Computed values

[LDA] TiNi₂Ga (P4/mmm, no. 123): atomic volume = 12.2 Å³ per atom [expt.: TiNi2Ga (Fm-3m): volume 12.71 Å³/atom (diffraction)]
[SevenNet-0 (machine-learned potential)] CrFe₂Ni₅ (I4/mmm, no. 139), (001) in-plane biaxial strain of -1%: atomic volume = 11.0 Å³ per atom
[vdW-DF2] HgTe (P6₃/mmc, no. 194), P = 0.5 GPa: atomic volume = 40.0 Å³ per atom [expt.: HgTe (F-43m) at ambient pressure: volume 33.85 Å³/atom (diffraction)]
[PBEsol] 21R-SiC (R3m, no. 160), -2% axial strain in the [11̄00] direction: atomic volume = 10.2 Å³ per atom [expt.: unstrained SiC (P3m1): volume 10.33 Å³/atom (diffraction)]
[MEAM (force field)] Rh (R3̄m, no. 166), P = 4.5 GPa: atomic volume = 13.5 Å³ per atom [expt.: Rh (Fm-3m) at ambient pressure: volume 13.75 Å³/atom (diffraction)]
[SevenNet-l3i5 (machine-learned potential)] Ag₂Zn₅Al (Pbam, no. 55), (010) in-plane biaxial strain of +1%: atomic volume = 16.1 Å³ per atom
[HSE06] Y4ZrN5 (I4/m): atomic volume = 13.8 Å³ per atom
[HSE06] Cs₂LiGaF₆ (Fm3̄m, no. 225): atomic volume = 15.9 Å³ per atom [expt.: Cs2LiGaF6 (P-3m1): volume 17.20 Å³/atom (diffraction)]